Calculated properties

In experiments on BaAg2Sn2 (I4/mmm), the volume is 26.26 Å³/atom (diffraction). BaAg2Sn2 (I4/mmm) was studied in r²SCAN, where its volume equals 27.0 Å³ per atom.
rhombohedral W$_{2}$TiSi$_{2}$C$_{5}$ (R3m) (+1% strain applied along the [0001] axis) was studied in GGA-PBEsol, where its volume equals 11.8 Å³ per atom.
trigonal Pb$_{2}$SnSe$_{2}$Te (P3m1) was studied in LDA, where its volume equals 28.3 Å³ per atom.
Within r²SCAN+SOC, tetragonal NbZrCu$_{2}$ (P4mm) is found to have a volume of 16.2 Å³ per atom.
Within GGA-PBEsol, tetragonal Mo$_{2}$CuRh (I4/mmm) is found to have a volume of 13.8 Å³ per atom.
Within GGA-PBEsol, tetragonal InAl$_{3}$P$_{4}$ (P$\bar{4}$m2) is found to have a volume of 21.6 Å³ per atom.
orthorhombic TiWPtAl$_{3}$ (Amm2) was studied in OFR2, where its volume equals 14.9 Å³ per atom.
1T-SiTe2 (P-3m1) (-1% uniaxial strain along [11-20]) was studied in rVV10, where its volume equals 28.6 Å³ per atom.
tetragonal CaZrIr (P4/nmm) was studied in GGA-PBEsol, where its volume equals 24.1 Å³ per atom.
Within PET-OMAD-S (machine-learned potential), Ga5Sb2As3 (Cm) is found to have a volume of 24.9 Å³ per atom.
Within r²SCAN+D3(BJ), rhombohedral Y$_{3}$C$_{2}$ (R$\bar{3}$m) is found to have a volume of 21.1 Å³ per atom.
SrLaSi2 (Pmc21) was studied in r²SCAN, where its volume equals 26.5 Å³ per atom.
Experimentally, TaNO (P21/c) has a volume of 10.66 Å³/atom (diffraction). Within r²SCAN, baddeleyite-type TaNO is found to have a volume of 10.7 Å³ per atom.
Within r²SCAN, Ni2Ta4S7O5 (Amm2) is found to have a volume of 18.6 Å³ per atom.
As measured, unstrained SiS2 (I-42d) has a volume of 21.34 Å³/atom (diffraction). HP3-SiS$_{2}$ (-3% strain applied along the [001] axis) was studied in GGA-PBEsol, where its volume equals 21.6 Å³ per atom.
Experimentally, CdSO4 (Pmn21) has a volume of 12.12 Å³/atom (diffraction). alpha-CdSO4 was studied in r²SCAN, where its volume equals 12.2 Å³ per atom.